Benchmark for URu2Si2 (I4/mmm)

C11: calculated: r2SCAN 277 GPa | lab: 268 GPa (4.2 K, ultrasonic sound velocity); 255 GPa (ThCr2Si2-type body-centered tetragonal, ultrasonic sound velocity)
C66: calculated: r2SCAN 137 GPa | lab: 126 GPa (4.2 K, ultrasonic sound velocity)
Band gap: calculated: PBE 0.00 eV; r2SCAN 0.00 eV | lab: 0 eV (a metal, no gap)
Density: calculated: r2SCAN 9.95 g/cm³; PBE 10 g/cm³ | lab: 10.1 g/cm³ (body-centred tetragonal)
Bulk modulus: calculated: r2SCAN 168 GPa | lab: 137 GPa (fct, adiabatic, approximate)
Highest zone-center phonon (calculated without LO-TO splitting): calculated: r²SCAN+rVV10 428 cm⁻¹; PBE0 422 cm⁻¹; MS2 463 cm⁻¹; rVV10 425 cm⁻¹; LDA 475 cm⁻¹; PBEsol 465 cm⁻¹; r²SCAN+D4 426 cm⁻¹; r2SCAN 416 cm⁻¹; PBEsol, harmonic, on the crystal relaxed again in that 467 cm⁻¹; PBE+D3 470 cm⁻¹; PBE 438 cm⁻¹; HSE06 418 cm⁻¹; r²SCAN, harmonic 417 cm⁻¹; vdW-DF2 364 cm⁻¹ | lab: 429.1 cm⁻¹ (body-centred tetragonal, single crystal, inelastic neutron scattering); 434 cm⁻¹ (body-centred tetragonal, single crystal, 300 K, Raman scattering)